Simulation summary

With WC, we obtain for the (11-20) surface of InGa3C3 (P-6m2) (6.9 Å film) a density of states within about 0.2 eV of the Fermi energy of 0.267 states/eV per atom.
With HSE06@PBE, we obtain for the (100) surface of rutile GeO2 (P42/mnm) (9.0 Å film) a calculated min. direct gap of 3.600 eV. Experiment gives bulk GeO2 (rutile, P42/mnm) a band gap of 4.68 eV (10 K, optical absorption).
Calculations on trigonal ordered In0.5Al0.5YN2 (P3m1, No. 156) with HSE06@PBE yield a calculated min. direct gap of 2.086 eV.
With r2SCAN, we obtain for a (11-20)-oriented film of CaAlSi (thickness ≈ 10 Å, indices referred to the ordered cell, Ba substituted for the outermost Ca) a work function Φ of 3.1 eV.
Calculations on a (100) slab of tetragonal AgCoAl (I4mm, No. 107) (thickness t = 8.7 Å) with r2SCAN yield a density of states within about 0.2 eV of the Fermi energy of 0.716 states/eV per atom.
With PBE, we obtain for a neutral Se-site vacancy (V_Se) in a sheet of HfSSe (36-site supercell) a calculated largest gap near E_F of 0.996 eV and a calculated E_gap (HOMO-LUMO) of 0.000 eV.
With PBEsol, we obtain for L12 PdCu3 (Pm-3m) a density of states within about 0.4 eV of the Fermi energy of 0.381 states/eV per atom.
Calculations on a neutral vanadium-site vacancy (v_V) in V2AlC MAX phase (P63/mmc, No. 194) (32-site supercell) with PBE yield a density of states within about 0.4 eV of the Fermi energy of 0.562 states/eV per atom.